Simulation summary

Q: What does DFT (PBEsol) give for the neutral O vacancy (next to 2 Ti) in Ba4 O10 Pt1 Ti2 (No. 64) (34 atoms per supercell, pure elements as reference)?
A: The formation enthalpy is 5.92 eV.

Q: What does DFT (PBE) give for As5 Ga3 In3 Sb1 (No. 8)?
A: The lattice parameter a is 14.14 Å, the unit-cell parameter b is 4.258 Å and the lattice parameter c is 12.17 Å.

Q: What does DFT (PBE) give for the (112̄0) facet of wurtzite Si₀.₅Ge₀.₅ (No. 186) (H-terminated 9.9 Å slab)?
A: The CBM depth below vacuum is 3.26 eV.

Task: estimate the PBE+D3(BJ) result for a 2D slab of S1 Se1 Sn1 (No. 8) (1L).
Answer: orientationally averaged effective hole mass (harmonic average) 0.429 mₑ

Task: estimate the DFT-LDA result for N1 Ti1.
Answer: volume 9.1 Å³/atom
Measurements on it find a volume of 9.49 Å³/atom (diffraction).

Q: What does DFT-LDA give for a neutral Si vacancy in LiRh2Si2 (P4/mbm) (30-atom cell, from the pure elements) (remark: doubtful: it includes the strain energy of another functional's geometry)?
A: The formation enthalpy is 1.71 eV.

Q: What does DFT (PBE) give for the (100) facet of ordered Ta₀.₅Nb₀.₅P (No. 44) (thickness t = 5.0 Å) (remark: doubtful: it includes the strain energy of another functional's geometry)?
A: The specific surface energy is 2.75 J/m^2.

Q: What does PBE+D3(BJ) give for the (100) facet of Al2 As2 In1 P1 (No. 44) (thickness t = 6.1 Å) (remark: doubtful: it includes the strain energy of another functional's geometry)?
A: The specific surface energy is 0.93 J/m^2.

Q: What does DFT (PBEsol) give for the (112̄0) facet of Sc2 Se1 Te2 (No. 187) (thickness t = 6.5 Å)?
A: The DOS within ~0.2 eV of EF is 0.374 states/eV per atom.

Q: What does PBE0@PBE give for the (100) facet of Ca1 Cd1 F4 (No. 59) (thickness t = 7.8 Å)?
A: The theoretical min. direct gap is 6.684 eV.

Q: What does hybrid DFT (HSE06) give for a Mg-for-Al substitution (site 2 of 2) in ordered Ga₀.₅Al₀.₅N (No. 156) (1 out of 8)?
A: The theoretical largest energy gap near the Fermi level is 3.715 eV, the theoretical highest occupied to lowest unoccupied eigenvalue gap is 0.000 eV, the total spin magnetic moment of the cell is 1 μ_B and the maximum site-projected spin moment is 0.184 μ_B.

Q: What does DFT (PBE) give for a film with its surfaces parallel to the (101̄0) planes of Cu1 Sn1 (~7 Å thick)?
A: The theoretical energy band gap is 0.00 eV.